DFT results

compound, symmetry, case, method, remark, result, lab value
LaLuGa2O6, P4/mmm, -, PBE, -, formation energy -2.47 eV per atom, -
tetragonal FeMnNi6, "P4/mmm, No. 123", +2% biaxial strain in the (001) plane, PBE, -, magnetic moment 1.24 μB per atom, -
tetragonal ordered Hf0.5Zr0.5O2, "P-4m2, No. 115", +2.25% shear strain between [110] and [001], HSE06@PBE, -, calculated band gap 6.29 eV, -
cubic ordered Mg0.75Cd0.25O, "Pm-3m, No. 221", -2% biaxial strain in the (001) plane, r2SCAN, -, "energy relative to the unstrained cell 9.034 meV/atom; mean in-plane stress, positive in tension -6.787 GPa", -
tetragonal Bi2GaTl, "P-4m2, No. 115", on the lattice of InGaBi2, PBEsol, doubtful, density of states within about 0.2 eV of the Fermi level 0.289 states/eV per atom, -
monoclinic ordered Sn0.5Ge0.25Si0.25O2, "Pm, No. 6", +0.75% biaxial strain in the (001) plane, PBEsol, -, "hole mass (harmonic mean over directions) 1.493 m_e; energy relative to the unstrained cell 0.975 meV/atom; mean in-plane stress, positive in tension 2.266 GPa", -
K2NiF4-type MoO4Sr2, -, +6.75% shear strain between [001] and [100], PBE, -, calculated band gap 0.00 eV, "unstrained MoO4Sr2 (I4/mmm): band gap 0 eV (a metal, no gap)"
orthorhombic HNiTa, "Amm2, No. 38", -, MACE-MPA-0 (machine-learned potential), -, lowest optical phonon at the zone centre (negative if imaginary) -197.2 cm⁻¹, -
rhombohedral LaAlO3, R-3c, +1% uniaxial strain along [0001], HSE06+D3(BJ), -, calculated band gap 5.50 eV, "unstrained LaAlO3 (perovskite, R-3c): band gap 5.6 eV"
SnSi2O6, C2, -, WC, -, volume 13.4 Å³ per atom, -
MgSb2TiS6, R3, -, PBEsol, -, hole mass (harmonic mean over directions) 0.619 m_e, -
rhombohedral HK2N, "R3m, No. 160", -, r2SCAN, -, density 1.885 g/cm³; mean distance to the nearest neighbour 1.791 Å; lattice constant a 4.873 Å; lattice constant c 11.98 Å; mean distance from the K site to its first shell of neighbours 3.001 Å, -
monoclinic ordered MoS1.5Se0.25Te0.25, "Pm, No. 6", +2.25% shear strain between [010] and [001], PBE+D3(BJ), -, mean distance to the nearest neighbour 2.437 Å; shortest distance from Se to its first shell of neighbours 2.521 Å; longest distance from Se to its first shell of neighbours 2.524 Å, -
LuInAl2As4, P4/mmm, -, PET-OMAD-S (machine-learned potential), -, volume 20.6 Å³ per atom, -
trigonal tellurium, "P3221, No. 154", -, AM05, -, volume 33.3 Å³ per atom, volume 33.94 Å³/atom (diffraction)
tetragonal O9Pb3Ti2Zr, "P4mm, No. 99", +2% biaxial strain in the (001) plane, PBEsol, -, strain normal to the (001) plane -2.933 %, -